Calculated properties

Compound & Space group & Case & Theory & Remark & Result & experimental value \\
\hline
vacancy-ordered double perovskite Rb2HfCl6 & Fm-3m & (111) surface, 11.7 Å film & HSE06 & - & surface energy 0.0 J/m2 & - \\
RhCoNi$_2$Ag$_2$ & P1 & - & PBEsol & - & net magnetic moment 0.6 μB/atom & - \\
G-phase MnAl$_{12}$ & - & antimony-on-manganese substitution, sublattice concentration 1/4 & r2SCAN & - & lattice constant a 7.504 Å; mean distance from the doped site to its 12 nearest neighbours 2.909 Å; change in volume per atom 3.635 % & - \\
TaCu$_2$Al & P4/mmm & neutral aluminum monovacancy, 32-atom cell, chemical potentials of the pure elements & HSE06 & doubtful: it includes the strain energy of another functional's geometry & formation energy 2.0 eV & - \\
CuZrP$_2$ & P4/nmm & (100) facet, film 5.3 angstroms in thickness & MS-B86bl & - & density of states within about 0.2 eV of the Fermi level 0.497 states/eV per atom & - \\
AlSb & P4$_2$/mnm & (001) facet, film 10.9 angstroms in thickness & r²SCAN+D3(BJ) & - & calculated band gap 1.0 eV & bulk AlSb (F-43m): band gap = 1.6 eV \\
TiFeAs & P-62m & - & PBEsol & - & density of states within about 0.4 eV of the Fermi level 0.832 states/eV per atom & - \\
La$_2$Ag$_3$CuAl$_4$ & C222 & strontium-on-lanthanum substitution, sublattice concentration 1/6 & PBEsol & - & substitution energy 0.6 eV & - \\